Calculated properties

We ran DFT-PBEsol on SrZn2N2 (P-3m1) (remark: without LO-TO splitting) and found that its top optical phonon is 459 cm⁻¹.
When Hf2ZrTaN4 (hafnium zirconium tantalum nitride) (#119) is calculated with DFT-r2SCAN (remark: without LO-TO splitting), the top optical phonon is 556 cm⁻¹.
We ran DFT-PBEsol on CsCl-type ruthenium monosilicide (#221) (remark: without LO-TO splitting) and found that its top optical phonon is 238 cm⁻¹.
Experimentally, BaO2 (I4/mmm) at ambient pressure has a highest zone-centre phonon of 843 cm⁻¹ (powder, Raman). We ran DFT-PBEsol on CaC2-type barium peroxide (at 5 gigapascals) (remark: without LO-TO splitting) and found that its top optical phonon is 936 cm⁻¹.
When HfAu2Al (Fm-3m) is calculated with DFT-PBEsol (remark: without LO-TO splitting), the top optical phonon is 199 cm⁻¹.
When L10 PtZn (P4/mmm) (at 7.5 GPa) is calculated with optB88-vdW (remark: without LO-TO splitting), the top optical phonon is 210 cm⁻¹.
We ran DFT-PBE on yttrium phosphide (#225) (remark: without LO-TO splitting) and found that its top optical phonon is 241 cm⁻¹.
When the K-Mg-Bi compound KMgBi (#129) is calculated with DFT-PBEsol (remark: without LO-TO splitting), the top optical phonon is 249 cm⁻¹.
When ordered Nb0.5Ta0.5Mo (#65) is calculated with PET-OMAD-S (machine-learned potential) (remark: without LO-TO splitting), the top optical phonon is 230 cm⁻¹.
We ran DFT-r2SCAN on B2 MgAg (remark: without LO-TO splitting) and found that its top optical phonon is 205 cm⁻¹.
When CdCu2S2 (I4/mmm) is calculated with DFT-PBEsol (remark: without LO-TO splitting), the top optical phonon is 279 cm⁻¹.
In the lab, unstrained CaCN2 (R-3m) shows a highest zone-centre phonon of 2031 cm⁻¹ (powder, IR absorption). We ran PET-MAD-S 1.6 (machine-learned potential) on CaCN2 (R-3m) (+0.75% biaxial strain in the (0001) plane) (remark: without LO-TO splitting) and found that its top optical phonon is 1991 cm⁻¹.
We ran DFT-r2SCAN on ordered Hf0.25Zr0.75N (#187) (remark: without LO-TO splitting) and found that its top optical phonon is 635 cm⁻¹.
When ScAgSe2 (scandium silver selenide) (#164) ((0001) biaxial strain, ε = +1.5%) is calculated with DFT-PBEsol (remark: without LO-TO splitting), the top optical phonon is 253 cm⁻¹.
Experimentally, PbSe (Fm-3m) has a zone-centre TO phonon of 5.4 meV (far-infrared reflection). When clausthalite (lead selenide) is calculated with DFT-PBEsol (remark: without LO-TO splitting), the top optical phonon is 51 cm⁻¹.
We ran DFT-PBEsol on half-Heusler TaFeSb (remark: without LO-TO splitting) and found that its top optical phonon is 278 cm⁻¹.
Experimentally, unstrained SnO2 (rutile, P42/mnm) has a highest zone-centre phonon of 782 cm⁻¹ (single crystal, B2g). When tetragonal rutile tin dioxide (uniaxial strain ∥ [001]: -0.5%) is calculated with DFT-PBEsol (remark: without LO-TO splitting), the top optical phonon is 735 cm⁻¹.
In the lab, ZrO2 (monoclinic, P21/c) at ambient pressure shows a highest zone-centre phonon of 757 cm⁻¹ (highest Raman-active mode, Raman spectroscopy). We ran PET-OMAD-S (machine-learned potential) on baddeleyite (zirconia) (at 3 gigapascals) (remark: without LO-TO splitting) and found that its top optical phonon is 726 cm⁻¹.
We ran PET-OMAD-S (machine-learned potential) on BaAuSF (#129) (remark: without LO-TO splitting) and found that its top optical phonon is 273 cm⁻¹.
When the Li-Pt-In compound Li2PtIn (#216) is calculated with DFT-PBEsol (remark: without LO-TO splitting), the top optical phonon is 383 cm⁻¹.
We ran DFT-PBEsol on ordered Mg0.75Hg0.25Se (#215) (remark: without LO-TO splitting) and found that its top optical phonon is 294 cm⁻¹.
We ran DFT-PBEsol on wurtzite magnesium telluride (remark: without LO-TO splitting) and found that its top optical phonon is 261 cm⁻¹.
We ran DFT-PBEsol on InBN2 (#115) (remark: without LO-TO splitting) and found that its top optical phonon is 881 cm⁻¹.
When LiBaF3 (Pm-3m) is calculated with DFT-PBEsol (remark: without LO-TO splitting), the top optical phonon is 397 cm⁻¹.